DFT results

## beta-mercury sulfide [F-43m], Zn atom occupying a Hg lattice site (ZnHg), 12.5% Zn doping
r2SCAN results
computed energy gap between occupied and unoccupied states: 0.065 eV

## tetragonal SrIr2GaSn [P4/nmm], neutral Ir monovacancy (VIr) (4-fold site), 30 atoms/cell
BEEF-vdW results
N(E) within ~0.4 eV of EF: 0.505 states/eV per atom

## tetragonal Tl4InBr5 [I4/m], (110) face, film 14.6 angstroms in thickness
r2SCAN+SOC results
computed band-gap energy: 2.25 eV

## trigonal RhPt4Cu7 [P-3m1], Ag atom occupying a Pt lattice site (AgPt) (site 1 of 2), 25% Ag doping
r2SCAN results
unit-cell parameter a: 2.693 Å
c: 25.46 Å
average bond length at the dopant site (12 nearest neighbors): 2.713 Å
per-atom volume change ΔV/V0: 0.977 %

## K2NiF4-type barium orthostannate
M05-2X results
computed maximum bandgap in the neighbourhood of the Fermi energy: 8.002 eV
computed energy gap between occupied and unoccupied states: 8.002 eV

## RbMgRhCl6 [P312]
SevenNet-0 (machine-learned potential) results
remark: without LO-TO splitting
maximum zone-center phonon frequency (no LO-TO splitting): 284 cm⁻¹

## Ti8Sn [I4/mmm]
r2SCAN results
N(E) within ~0.4 eV of EF: 1.192 states/eV per atom

## wurtzite-stannite Cu2MnGeS4
HSE06 results
computed maximum bandgap in the neighbourhood of the Fermi energy: 1.826 eV
computed energy gap between occupied and unoccupied states: 1.826 eV
maximum local spin moment: 4.445 μB
measured: band gap 1.9 eV, ordered moment 4.3 μB (for Mn, neutron diffraction)

## monoclinic V5Se2S2 [C2/m], neutral S-on-Se antisite defect (S_Se), 27-atom cell, chemical potentials of the pure elements
PBEsol results
E_f: -0.67 eV

## B11 TiAu [P4/nmm]
PBEsol results
N(E) within ~0.2 eV of EF: 0.523 states/eV per atom
average Fermi velocity: 4.240 10⁵ m/s

## monoclinic Bi3AsSe2 [C2/c]
optB86b-vdW results
N(E) within ~0.4 eV of EF: 0.553 states/eV per atom

## trigonal Pb2CdSTe2 [P-3m1], (11-20) face, film 8.7 angstroms in thickness
EV93 results
computed Eg^dir: 1.556 eV

## stannite Cu2CdSiTe4 [I-42m], Ge substituting for Cd, 1 in 4
r2SCAN0 results
remark: doubtful: the k-mesh, or the interpolation on it, may be too coarse
computed maximum bandgap in the neighbourhood of the Fermi energy: 0.901 eV
computed energy gap between occupied and unoccupied states: 0.901 eV

## α-K3NiO2, neutral O monovacancy (VO), 24-atom cell, chemical potentials of the pure elements
r2SCAN results
E_f: 4.94 eV

## monoclinic Ta5Nb5W2 [C2/m], vanadium atom occupying a Ta lattice site (next to 6 Nb, 6 Ta and 2 W), 1 out of 15
LDA results
N(E) within ~0.4 eV of EF: 1.139 states/eV per atom

## tetragonal Ta2WTiC4 [I-4m2]
HSE06 results
remark: doubtful: it includes the strain energy of another functional's geometry
formation enthalpy: -0.61 eV/atom